DFT results

[PET-OMAD-S (machine-learned potential)] ThCr2Si2-type BaPd2As2, (100) face, film 6.7 angstroms in thickness: E_surf = 0.72 J m⁻²
[DFT-PBEsol] MnFeCo2 [P4mm], (110) face, film 6.9 angstroms in thickness (remark: doubtful): magnetic moment = 1.28 μ_B/atom
[DFT-HSE06] WMoS4 [P-6m2], at a (0001) biaxial strain of +2.25%: theoretical largest energy gap near the Fermi level = 1.044 eV, theoretical energy gap between occupied and unoccupied states = 1.044 eV [measured: unstrained WMoS4 (alloy, P63/mmc): band gap = 1.4 eV (photoluminescence at ambient conditions)]
[PBE+D3] Ge2SnSiO8 [Immm], neutral vacancy on the O sublattice (next to 2 Ge and 1 Sn), 36 atoms per supercell, pure elements as reference (remark: doubtful: it includes the strain energy of another functional's geometry): formation energy E_f = 3.06 eV
[DFT-PBEsol] InGa5P3As3 [Cm]: ρ_calc = 4.869 g/cm³, mean nearest-neighbour distance = 2.401 Å, lattice parameter a = 14.73 Å, lattice parameter b = 3.965 Å, lattice parameter c = 9.484 Å, β (conventional cell) = 106.0 degrees
[SCAN] GeSiO4 [I4_1md], (110) face, film 4.3 angstroms in thickness: electron affinity = 5.40 eV
[PBE+D3(BJ)] Sb4Se3Te3 [Pm], 2D form, layer number N = 1: formation energy per atom = -0.10 eV per atom
[DFT-PBEsol] InGa3Al2P2As4 [Pm]: average distance d_avg from Ga to the 4 nearest atoms = 2.437 Å, average distance d_avg from In to the 4 nearest atoms = 2.556 Å
[DFT-PBEsol] Ti (titanium), (001)-oriented film, approximately 12 Å thick: theoretical energy gap = 0.00 eV
[rVV10] CrO3 (chromium trioxide) [Ama2], F atom occupying an O lattice site (site 3 of 3), 1 out of 24: theoretical largest energy gap near the Fermi level = 1.505 eV, theoretical energy gap between occupied and unoccupied states = 0.158 eV [measured: undoped CrO3 (Ama2): band gap = 2.0 eV]
[r2SCAN+D3(BJ)] HfSn2S5Se [Cm], 2D form, layer number N = 1: theoretical lowest direct band-gap energy E_dir = 1.630 eV
[DFT-PBEsol] CuCrS2 (copper chromium disulfide) [R3m], (11-20) face, film 3.5 angstroms in thickness: E_vac − EF = 4.81 eV
[SevenNet-l3i5+D3(BJ) (machine-learned potential)] Bi2Sb2SeTe5 [Pm], 2D form, layer number N = 1: cleaving energy = 0.45 J m⁻²
[PBEsol+U] SrEuTi2O6 [Fm-3m]: largest on-site spin moment = 6.797 μB
[HSE06@PBE] Ge3Si3N8 [Pm]: theoretical largest energy gap near the Fermi level = 4.819 eV, theoretical energy gap between occupied and unoccupied states = 4.819 eV
[PBE+D3(BJ)] NbS2 (niobium disulfide) [P6_3/mmc], 2D form, layer number N = 1: DOS near EF (about ±0.2 eV) = 0.864 states/eV per atom
[DFT (LDA)] Fe3Sn [P6_3/mmc]: theoretical energy gap = 0.00 eV
[PBE+D3(BJ)] BiSb3Se3Te3 [Pm], 2D form, layer count 2: mean nearest-neighbour distance = 2.931 Å, thickness between the outermost atoms = 17.12 Å, average interlayer spacing = 9.787 Å
[DFT-r2SCAN] B1 niobium carbide (remark: doubtful): DOS near EF (about ±0.4 eV) = 0.369 states/eV per atom
[DFT-PBE] ZnPtAs2 [R3m], (11-20) face, film 6.1 angstroms in thickness: mean nearest-neighbour distance = 2.436 Å, film thickness (nucleus to nucleus) = 4.960 Å, shortest interatomic distance = 2.384 Å
[PET-OMat-S (machine-learned potential)] MnP-type chromium phosphide [Pnma], (100) face, film 5.3 angstroms in thickness: E_surf = 2.48 J m⁻²
[WC] SnGeSi2O8 [Pm], Al atom occupying a Si lattice site (site 1 of 2), 25% Al doping (remark: doubtful): total magnetization of the cell = 0.125 μB, largest on-site spin moment = 0.022 μB
[DFT-PBE] Sr2ZrSnO6 [P4/mbm]: lattice parameter a = 5.790 Å, lattice parameter c = 8.315 Å, ρ_calc = 5.732 g/cm³, mean nearest-neighbour distance = 2.190 Å, shortest interatomic distance = 2.066 Å
[PET-OMat-S (machine-learned potential)] CsCl-type cesium hydride, (110) face, film 5.4 angstroms in thickness: E_surf = 0.13 J m⁻²